compound; symmetry; case; functional; remark; computed E_g (direct) [eV]; lab value
BiSbSe3; -; 2D sheet; vdW-DF-cx; -; 1.165; -
Pb2HfSnO6; P4mm; +1% biaxial strain in the (001) plane; HSE06@PBE; -; 3.606; -
WSTe; R3m, No. 160; external pressure of 1 GPa; PBE+D3(BJ); -; 1.389; -
zinc-blende GaN; F-43m; at 4.5 GPa; HSE06 hybrid DFT; -; 2.983; GaN (cubic, F-43m) at ambient pressure: band gap 3.3 eV
HfSn3S8; R-3m, No. 166; -; GGA-PBEsol; -; 0.718; -
BaCaZr2O6; P4/mmm, No. 123; -; PBE0@PBE; -; 6.156; -
ordered AlP0.75As0.25; Cm, No. 8; (001) biaxial strain, ε = +2.4%; GGA-PBE; -; 1.568; -
AsSbSeTe2; -; 2D sheet; PW91; -; 0.705; -
ordered Hg0.25Zn0.75S; Pm, No. 6; (010) biaxial strain, ε = +1%; DFT-LDA; -; 0.837; -
SnPb2S3; Immm, No. 71; (001)-plane biaxial strain: +4.5%, cell clamped out of plane; revPBE; doubtful: the gap is so narrow that the bands may be crossed or inverted; 0.249; -
Hf3S5Se; -; 2D sheet, biaxially strained in plane by +0.75%; GGA-PBEsol; -; 1.680; -
AgCuO; Cmme, No. 67; +3.6% [001] uniaxial strain, lateral dimensions fixed; rSCAN; -; 0.469; -
WO2; R3m; -; HSE06@PBE; -; 2.236; -
TiSi3O8; P3m1, No. 156; (10-10) biaxial strain, ε = +3%; optB88-vdW; -; 3.923; -
W3MoO12; P4; -; HSE06@PBE; -; 2.055; -
BaTi2SnO6; P4/mmm, No. 123; -; PBE0; -; 2.775; -
cubic perovskite PbSnO3; Pm-3m; -; PBE0; -; 4.467; PbSnO3 (Fd-3m): band gap 2.8 eV (powder, UV-vis diffuse reflectance)
SiGe5N8; Pm; +1.5% biaxial strain in the (001) plane, other dimensions held; HSE06@PBE; -; 3.712; -
ScGe2SbTe5; P3m1, No. 156; -; r2SCAN meta-GGA; -; 0.347; -
GeS2; I-42d, No. 122; -; HSE06@PBE; -; 3.593; -
HfPtS4; P2/m, No. 10; (001) biaxial strain, ε = +1.6%; PBE0+D3(BJ); -; 2.550; -
AlInGa2S6; R3, No. 146; applied [0001]–[1-100] shear of +1.8%; GLLB-SC; -; 2.292; -
NaMgF3; Pm-3m; -; GW (G₀W₀@PBE); -; 10.88; -
CdZn3O4; P3m1; -; r²SCAN+D3(BJ)-ATM; -; 0.587; CdZn3O4 (alloy, P63mc): band gap 2.46 eV (film, near-band-edge luminescence)
Na3SbS4; I-43m; -; GGA-PBEsol; -; 1.831; -
ordered Cs0.5Li1.5S; P-3m1, No. 164; -; HSE06@PBE; -; 3.815; -
Sr2ZrO4; I4/mmm, No. 139; in the Sr2IrO4 lattice; GGA-PBEsol; -; 3.490; -
vacancy-ordered double perovskite Cs2PbCl6; Fm-3m; at 1.5 GPa; GLLB-SC; -; 2.736; -
HfSSe; -; sheet; HSE06 hybrid DFT; -; 1.526; -
Ca2CdSnCl8; P4mm, No. 99; external pressure of 1.5 GPa; PBE0@PBE; -; 4.097; -
ordered AlP0.5Sb0.5; R3m, No. 160; -; GW (G₀W₀@PBE); -; 1.198; -
MgCu2Se2; P-4m2; +1% uniaxial strain along [100], other dimensions held; rSCAN; doubtful: the gap is so narrow that the bands may be crossed or inverted; 0.105; -